Calculated properties

At the PBEsol+D3 level, HgMg2SeTe2 in I-4m2 (remark: without LO-TO splitting) shows a highest phonon wavenumber at q = 0 (without LO–TO splitting) of 284 cm^-1. At the LDA level, Ti4LaCa2LiO12 in I4/mmm (remark: without LO-TO splitting) shows a highest phonon wavenumber at q = 0 (without LO–TO splitting) of 898 cm^-1. According to r2SCAN, a 2D sheet of WSeTe (+1.5% biaxial strain in its plane) (remark: without LO-TO splitting) has a highest phonon wavenumber at q = 0 (without LO–TO splitting) of 277 cm^-1. According to revPBE, rutile (TiO2) (-1% biaxial strain in the (001) plane) (remark: without LO-TO splitting) has a highest phonon wavenumber at q = 0 (without LO–TO splitting) of 773 cm^-1. Measurements on unstrained TiO2 (rutile, P42/mnm) find a highest zone-centre phonon of 826 cm⁻¹ (Raman). According to r2SCAN, a 2D sheet of Si (remark: without LO-TO splitting) has a highest phonon wavenumber at q = 0 (without LO–TO splitting) of 602 cm^-1. According to PBE, BaPI in Cc (+1.6% biaxial strain in the (010) plane) (remark: without LO-TO splitting) has a highest phonon wavenumber at q = 0 (without LO–TO splitting) of 195 cm^-1. According to PBEsol, CuCsS2 in Cmcm (remark: without LO-TO splitting) has a highest phonon wavenumber at q = 0 (without LO–TO splitting) of 401 cm^-1. According to PET-MAD-S 1.6 (machine-learned potential), rock-salt VC in Fm-3m (at 15 GPa) (remark: without LO-TO splitting) has a highest phonon wavenumber at q = 0 (without LO–TO splitting) of 589 cm^-1. At the PBEsol level, galena (PbS) (+1.5% uniaxial strain along [001]) (remark: without LO-TO splitting) shows a highest phonon wavenumber at q = 0 (without LO–TO splitting) of 77 cm^-1. When unstrained PbS (Fm-3m) is measured, the highest zone-centre phonon is 65 cm⁻¹ (at 300 K). At the rev-vdW-DF2 level, B3N2Sb in P-6m2 (remark: without LO-TO splitting) shows a highest phonon wavenumber at q = 0 (without LO–TO splitting) of 1272 cm^-1. At the SevenNet-l3i5 (machine-learned potential) level, RePb2InO6 in Fm-3m (remark: without LO-TO splitting) shows a highest phonon wavenumber at q = 0 (without LO–TO splitting) of 720 cm^-1. According to MACE-MPA-0 (machine-learned potential), a 2D sheet of C (+0.5% uniaxial strain in its plane, at right angles to a shortest lattice vector) (remark: without LO-TO splitting) has a highest phonon wavenumber at q = 0 (without LO–TO splitting) of 1220 cm^-1.